C4H4N6O4 (P21/c): calculated and measured properties

Volume
- calculated, r2SCAN+rVV10: 9.55 Å³/atom
- expt.: 10.19 Å³/atom (294 K, diffraction)